With DFT-PBE, we obtain for CrVIrC2 (No. 58) a largest atomic spin magnetic moment of 0.000 Bohr magnetons.
Calculations on W2CrN3 (No. 187) (at 4 GPa) with DFT-PBE yield an average DOS within approximately ±0.2 eV of the Fermi level of 0.637 states/eV per atom.
With PBE+D3(BJ), we obtain for wurtzite MgO (P63mc) an average ε∞ of 3.017. As measured, MgO (Fm-3m) has an electronic permittivity of 3.01 (295 K, from oscillator fit to reflectance, infrared reflectance).
Calculations on Ga4Se3S (P3m1) with PET-MAD-S 1.6+D3(BJ) (machine-learned potential) yield a volume of 23.6 Å3/atom.
Calculations on Co2Al13Cd (No. 38) (-0.5% biaxial strain in the (001) plane) with DFT-PBE yield an a-axis length of 8.505 angstrom, a b-axis lattice constant of 5.255 angstrom, a lattice parameter c of 11.81 angstrom, a mass per unit volume of 3.655 g/cm^3, an average nearest-neighbor distance of 2.539 angstrom and a minimum first-shell distance around Co of 2.433 angstrom.
With DFT-r2SCAN, we obtain for Fe6ZnO8 (Fm-3m) a largest atomic spin magnetic moment of 3.450 Bohr magnetons.
Calculations on LiLaTi2O6 (No. 121) (at 4.5 GPa) with DFT-PBE (remark: doubtful) yield an average electron effective mass of 0.75 mₑ.
Calculations on AlB2N3 (Cmc21) with revPBE yield a calculated energy band gap of 4.42 eV.
Calculations on fluorite-type PtGa2 (Fm-3m) with vdW-DF-cx (remark: without LO-TO splitting) yield a highest-frequency Γ mode without LO–TO splitting of 171 cm-1.
With DFT-r2SCAN, we obtain for MgZnGe2O6 (No. 146) (on the lattice of MgZnSn2O6) a bulk elastic modulus of 28 GPa.
With PET-OMat-S (machine-learned potential), we obtain for Sn3GeTe4 (R3m) (+1.2% biaxial strain in the (10-10) plane) a volume of 32.9 Å3/atom.
With DFT (LDA), we obtain for LiAg7 (No. 225) (+0.8% uniaxial strain along [110]) an average DOS within approximately ±0.2 eV of the Fermi level of 0.275 states/eV per atom, a strain energy per atom of 0.365 meV/atom and a tension-positive uniaxial stress of 0.921 GPa.
Calculations on Mg2CaHgS4 (No. 160) with DFT-PBE yield a formation energy from the elements of -1.20 eV atom⁻¹.
Calculations on PdCo2Ni (No. 11) with EAM (force field) yield a volume of 12.2 Å3/atom.
Calculations on Fe5B2Ge (No. 140) with DFT-PBEsol (remark: doubtful: it includes the strain energy of another functional's geometry) yield a formation energy from the elements of -0.28 eV atom⁻¹.
With DFT-PBE, we obtain for HfTi2O6 (No. 21) (at 1 GPa) an a-axis length of 5.778 angstrom, a b-axis lattice constant of 10.28 angstrom, a lattice parameter c of 6.450 angstrom, a mass per unit volume of 3.208 g/cm^3, an average nearest-neighbor distance of 1.827 angstrom and a minimum first-shell distance around Ti of 1.811 angstrom.
Calculations on BaHfTi2O7 (Imma) (at 8 GPa) with DFT-PBEsol yield a volume of 11.6 Å3/atom.
Calculations on a sheet of Sb2SSeI2 (+1.5% biaxial strain in its plane) with PBE+D3 yield an ionisation energy of 6.07 eV.
Calculations on Hf3CN2 (No. 164) with PET-OMAD-S (machine-learned potential) yield a formation energy from the elements of -1.69 eV atom⁻¹.
Calculations on Na2NbNO6 (No. 155) with DFT-PBEsol yield an a-axis length of 5.580 angstrom, a lattice parameter c of 16.09 angstrom, a mass per unit volume of 2.858 g/cm^3 and an average nearest-neighbor distance of 1.674 angstrom.
With SevenNet-l3i5 (machine-learned potential), we obtain for KNaCo4Se4 (No. 12) (+1.5% biaxial strain in the (001) plane) a volume of 19.6 Å3/atom.
Calculations on IrMoO5 (No. 38) (-2.4% biaxial strain in the (001) plane) with DFT-r2SCAN yield an a-axis length of 3.673 angstrom, a b-axis lattice constant of 3.827 angstrom, a lattice parameter c of 12.52 angstrom, a mass per unit volume of 6.947 g/cm^3, an average nearest-neighbor distance of 1.856 angstrom and a minimum first-shell distance around Ir of 1.836 angstrom.
With PBE+rVV10L, we obtain for 1T-HfSe2 (No. 164) (+3% biaxial strain in the (0001) plane) a frequency of the lowest Γ-point optical mode (negative values denote imaginary frequencies) of 89.33 cm-1.
Calculations on α-cristobalite SiO2 (+1% uniaxial strain along [110]) with DFT-PBE yield a strain energy per atom of 0.175 meV/atom and a tension-positive uniaxial stress of 0.575 GPa.
With DFT (LDA), we obtain for rock-salt KCl (Fm-3m) a volume of 27.9 Å3/atom. When it is measured, the volume is 31.15 Å³/atom (diffraction).
Calculations on rhombohedral BiFeO3 with HSE03 (remark: not the ground state) yield a largest atomic spin magnetic moment of 4.220 Bohr magnetons. Experimentally, BiFeO3 (R3c) has an ordered moment of 3.75 μB (R3c, for Fe).
Calculations on LaH2F (No. 191) with HSE06@PBE yield a calculated energy band gap of 3.25 eV.
With DFT-r2SCAN, we obtain for L12 FeNi3 (Pm-3m) (+1.5% uniaxial strain along [001]) a D(EF) of 0.622 states/eV per atom, a mean carrier speed at the Fermi energy of 3.858 10⁵ m/s, a spin polarization P close to the Fermi level of -58.49 %, a largest atomic spin magnetic moment of 3.188 Bohr magnetons, a strain energy per atom of 1.232 meV/atom and a tension-positive uniaxial stress of 2.651 GPa. In the lab, unstrained FeNi3 (Cu3Au type (L1_2), Pm-3m) shows an ordered moment of 2.97 μB (for Fe, 298 K, neutron diffraction and magnetization).
With DFT-r2SCAN, we obtain for PbMn4SeTe4 (R3m) a magnetization M of 2.00 μB/atom.
Calculations on CsCl-type NiAl (+3.6% uniaxial strain along [001]) with EAM (force field) yield a strain energy per atom of 2.611 meV/atom and a tension-positive uniaxial stress of 2.013 GPa.
Calculations on RhCu (No. 187) with DFT-PBEsol yield a magnetization M of 0.15 μB/atom.
Calculations on La2Sn (No. 194) with DFT-PBE yield a mass per unit volume of 6.803 g/cm^3, an average nearest-neighbor distance of 3.341 angstrom, an a-axis length of 5.674 angstrom, a lattice parameter c of 6.942 angstrom and an average nearest-neighbor distance at the 11-coordinate Sn site of 3.547 angstrom.